{"formula": "orthorhombic Si₂CN₄", "sg": "Aea2, #41", "xc": "MACE-MPA-0 (machine-learned potential)", "volume [Å³ per atom]": 13.6}
{"formula": "rhombohedral CdAlPSe", "sg": "R3m, #160", "xc": "PBEsol", "volume [Å³ per atom]": 23.6}
{"formula": "tetragonal MoIrGeSi", "sg": "P4mm, #99", "xc": "PET-OMat-S (machine-learned potential)", "volume [Å³ per atom]": 14.3}
{"formula": "orthorhombic Ba₄SeS₂Te", "sg": "Pmmm, #47", "xc": "PBEsol", "volume [Å³ per atom]": 35.2}
{"formula": "Ba2SrCaS4", "sg": "Cmmm", "xc": "vdW-DF-C09", "volume [Å³ per atom]": 28.8}
{"formula": "cubic Mo₆PtRh", "sg": "Pm-3, #200", "xc": "r2SCAN", "volume [Å³ per atom]": 15.3}
{"formula": "trigonal Sn₆STe₅", "sg": "P-3m1, #164", "xc": "PBEsol", "volume [Å³ per atom]": 29.7}
{"formula": "hexagonal WMo₃Se₈", "sg": "P-6m2, #187", "xc": "GFN1-xTB (tight binding)", "remark": "doubtful: it relaxed to a cell whose proportions differ from the given one's by over 8%", "volume [Å³ per atom]": 19.7}
{"formula": "trigonal AlGa₃S₄F₄", "sg": "P3m1, #156", "xc": "HSE06+D3(BJ)", "volume [Å³ per atom]": 18.9}
{"formula": "CuScCl4", "sg": "I-4", "xc": "PBEsol", "volume [Å³ per atom]": 26.4}
{"formula": "monoclinic Ta₂Nb₄Mo₅W", "sg": "Cm, #8", "xc": "HSE06", "volume [Å³ per atom]": 16.5}
{"formula": "Ta3PtN", "sg": "Pmmm", "xc": "PBEsol", "volume [Å³ per atom]": 14.5}
{"formula": "InAl3P2Sb2", "sg": "R3m", "case": "+1% biaxial strain in the (0001) plane", "xc": "r2SCAN", "volume [Å³ per atom]": 26.5}
{"formula": "body-centered cubic W", "case": "+0.75% strain applied along the [110] axis", "xc": "GFN1-xTB (tight binding)", "volume [Å³ per atom]": 17.1, "expt.": "unstrained W (Im-3m): volume = 15.85 Å³/atom (298 K, diffraction)"}
{"formula": "tetragonal LuRuIrGa₂", "sg": "I-4m2, #119", "xc": "PBEsol", "volume [Å³ per atom]": 17.2}
{"formula": "ScBiSbInO6", "sg": "R3", "case": "at 2 GPa", "xc": "PET-OMat-S (machine-learned potential)", "volume [Å³ per atom]": 14.4}
{"formula": "tetragonal Nb₂Pt", "sg": "I4/mcm, #140", "xc": "optB88-vdW", "volume [Å³ per atom]": 17.9}
{"formula": "tetragonal TiS₂", "sg": "P4₂/mnm, #136", "case": "external pressure of 4 GPa", "xc": "GFN1-xTB (tight binding)", "remark": "doubtful: it relaxed to a cell whose proportions differ from the given one's by over 8%", "volume [Å³ per atom]": 17.4, "expt.": "TiS2 (C2/m) at ambient pressure: volume = 39.12 Å³/atom (diffraction)"}
{"formula": "stannite Cu₂CdSiTe₄", "xc": "PET-OMAD-S (machine-learned potential)", "volume [Å³ per atom]": 27.5}
{"formula": "W3Ge", "sg": "P4/mmm", "xc": "r2SCAN+SOC", "volume [Å³ per atom]": 15.5}
{"formula": "Y2SnGe", "sg": "Pm", "xc": "SG4", "volume [Å³ per atom]": 24.3}
{"formula": "monoclinic Cu₃ScAl₂O₆", "sg": "C2/m, #12", "xc": "LDA", "volume [Å³ per atom]": 10.4}
{"formula": "CaGd2InS", "sg": "P4/mmm", "xc": "r2SCAN", "remark": "not the ground state", "volume [Å³ per atom]": 29.0}
{"formula": "tetragonal GeS₂", "sg": "P4₂/nmc, #137", "xc": "r2SCAN+D3(BJ)", "volume [Å³ per atom]": 22.1, "expt.": "GeS2 (I-42d): volume = 22.88 Å³/atom (diffraction)"}
{"formula": "BaSbO3", "sg": "R-3", "xc": "r2SCAN", "volume [Å³ per atom]": 15.3}
{"formula": "Mo3Ir", "sg": "Pm-3n", "case": "at 7.5 GPa", "xc": "PBEsol", "volume [Å³ per atom]": 14.7}
{"formula": "CdHgTe2", "sg": "R3m", "xc": "Stillinger-Weber (force field)", "volume [Å³ per atom]": 33.8}
{"formula": "Cd2Zn3S2Te3", "sg": "R3m", "xc": "MACE-MPA-0 (machine-learned potential)", "volume [Å³ per atom]": 28.6}
{"formula": "Lu2RuAgC", "sg": "P4/mmm", "xc": "PBEsol", "volume [Å³ per atom]": 17.5}
{"formula": "CuInTe2", "sg": "I-42d", "xc": "WC", "volume [Å³ per atom]": 30.3, "expt.": "volume = 29.33 Å³/atom (diffraction)"}
{"formula": "rhombohedral In₄GaPSb₄", "sg": "R3m, #160", "xc": "r2SCAN", "volume [Å³ per atom]": 32.0}
{"formula": "LuIrF6", "sg": "R-3", "xc": "r2SCAN", "volume [Å³ per atom]": 14.5}